Compound & Space group & Case & Functional & Result & experiment \\
\hline
LiBr & Fm$\bar{3}$m, cubic & lattice fixed to that of LiCl & SCAN & Poisson's ratio (Hill average) 0.264; longitudinal speed of sound in a polycrystal 5.162 km/s; transverse speed of sound in a polycrystal 2.921 km/s; elastic Debye temperature 378.4 K & unstrained LiBr (NaCl structure, Fm-3m): Debye temperature = 274 K (0 K, from elastic constants, low-temperature limit); unstrained LiBr (rock salt, Fm-3m): Poisson's ratio = 0.259 (300 K, Hill average of single-crystal elastic constants, ultrasonic pulse), longitudinal speed of sound = 3.624 km/s (295 K, Hill average of single-crystal elastic constants, ultrasonic pulse), transverse speed of sound = 2.059 km/s (300 K, Hill average of single-crystal elastic constants, ultrasonic pulse) \\
rock-salt MgSe & Fm-3m & - & r2SCAN & Poisson's ratio (Hill average) 0.226; longitudinal speed of sound in a polycrystal 5.501 km/s; transverse speed of sound in a polycrystal 3.274 km/s; elastic Debye temperature 395.0 K & - \\
Ba2YTaO6 & Fm-3m & - & PBEsol & Poisson's ratio (Hill average) 0.264; longitudinal speed of sound in a polycrystal 6.078 km/s; transverse speed of sound in a polycrystal 3.442 km/s; elastic Debye temperature 463.1 K & - \\
CaCl$_2$ & Fm$\bar{3}$m, cubic & - & r2SCAN & Poisson's ratio (Hill average) 0.348; longitudinal speed of sound in a polycrystal 5.080 km/s; transverse speed of sound in a polycrystal 2.451 km/s; elastic Debye temperature 280.3 K & - \\
vacancy-ordered double perovskite TiCs$_2$Cl$_6$ & - & - & r2SCAN & Poisson's ratio (Hill average) 0.276; longitudinal speed of sound in a polycrystal 2.568 km/s; transverse speed of sound in a polycrystal 1.430 km/s; elastic Debye temperature 151.3 K & - \\
cubic PbTiO3 & Pm-3m & - & PBEsol & Poisson's ratio (Hill average) 0.277; longitudinal speed of sound in a polycrystal 6.335 km/s; transverse speed of sound in a polycrystal 3.521 km/s; elastic Debye temperature 508.0 K & PbTiO3 (phase not stated): Poisson's ratio = 0.2 (approximate, ceramic with PbTiO3 main phase); PbTiO3 (P4mm): Debye temperature = 337 K (polycrystal, calorimetric, specific heat) \\
zincblende MgO & - & lattice fixed to that of ZnO & r2SCAN & Poisson's ratio (Hill average) 0.322; longitudinal speed of sound in a polycrystal 8.349 km/s; transverse speed of sound in a polycrystal 4.275 km/s; elastic Debye temperature 625.0 K & unstrained MgO (Fm-3m): Poisson's ratio = 0.18 (298 K); unstrained MgO (periclase, Fm-3m): Debye temperature = 942 K; unstrained MgO (rock salt, Fm-3m): longitudinal speed of sound = 9.67 km/s (300 K, Hill average of single-crystal constants, ultrasonic pulse), transverse speed of sound = 6.046 km/s (298 K, Hill average of single-crystal elastic constants, ultrasonic pulse) \\
Ag & - & - & r2SCAN & Poisson's ratio (Hill average) 0.370; longitudinal speed of sound in a polycrystal 3.732 km/s; transverse speed of sound in a polycrystal 1.696 km/s; elastic Debye temperature 220.0 K & Poisson's ratio = 0.38 (fcc), longitudinal speed of sound = 3.7 km/s, transverse speed of sound = 1610 m/s (298 K), Debye temperature = 225 K (compiled low-temperature limit) \\
CdS & Fm$\bar{3}$m, cubic & lattice fixed to that of MnS & PBE & Poisson's ratio (Hill average) 0.347; longitudinal speed of sound in a polycrystal 5.753 km/s; transverse speed of sound in a polycrystal 2.784 km/s; elastic Debye temperature 358.9 K & unstrained CdS (P63mc): Poisson's ratio = 0.38, longitudinal speed of sound = 4.5 km/s (single crystal, 300 K, piezoelectrically active mode), transverse speed of sound = 1.79 km/s; unstrained CdS (wurtzite, P63mc): Debye temperature = 219.32 K (from elastic constants) \\
antiperovskite InSc$_3$N & Pm$\bar{3}$m, cubic & - & PBEsol & Poisson's ratio (Hill average) 0.193; longitudinal speed of sound in a polycrystal 6.788 km/s; transverse speed of sound in a polycrystal 4.188 km/s; elastic Debye temperature 532.2 K & - \\
ScAs & Fm$\bar{3}$m, cubic & lattice fixed to that of ScSb & PBEsol & Poisson's ratio (Hill average) 0.145; longitudinal speed of sound in a polycrystal 4.376 km/s; transverse speed of sound in a polycrystal 2.819 km/s; elastic Debye temperature 317.5 K & - \\
ordered Ba$_{0.5}$Ca$_{0.5}$TiO$_3$ & Fm$\bar{3}$m, cubic & - & r2SCAN & Poisson's ratio (Hill average) 0.239; longitudinal speed of sound in a polycrystal 8.268 km/s; transverse speed of sound in a polycrystal 4.844 km/s; elastic Debye temperature 696.1 K & - \\
MoO$_2$ & Fd$\bar{3}$m, cubic & - & PBEsol & Poisson's ratio (Hill average) 0.365; longitudinal speed of sound in a polycrystal 4.881 km/s; transverse speed of sound in a polycrystal 2.253 km/s; elastic Debye temperature 337.8 K & - \\
zinc-blende ZnSe & F-43m & - & PBEsol & Poisson's ratio (Hill average) 0.307; longitudinal speed of sound in a polycrystal 4.400 km/s; transverse speed of sound in a polycrystal 2.322 km/s; elastic Debye temperature 274.0 K & Poisson's ratio = 0.28 (sphalerite, CVD material), longitudinal speed of sound = 4.37 km/s, transverse speed of sound = 2.46 km/s, Debye temperature = 273 K \\
L12 Pt$_3$Ti & Pm$\bar{3}$m, cubic & - & PBEsol & Poisson's ratio (Hill average) 0.298; longitudinal speed of sound in a polycrystal 4.950 km/s; transverse speed of sound in a polycrystal 2.655 km/s; elastic Debye temperature 359.5 K & - \\
zincblende GaN & F$\bar{4}$3m, cubic & - & r2SCAN & Poisson's ratio (Hill average) 0.260; Vickers hardness (empirical estimate) 17.10 GPa; longitudinal speed of sound in a polycrystal 7.576 km/s; transverse speed of sound in a polycrystal 4.315 km/s; elastic Debye temperature 633.9 K & Knoop hardness = 1830 kgf/mm² (zincblende); GaN (P63mc): Poisson's ratio = 0.183 (298 K), transverse speed of sound = 4.444 km/s (single crystal, average of measured single-crystal elastic constants); GaN (wurtzite, P63mc): longitudinal speed of sound = 8 km/s, Debye temperature = 600 K \\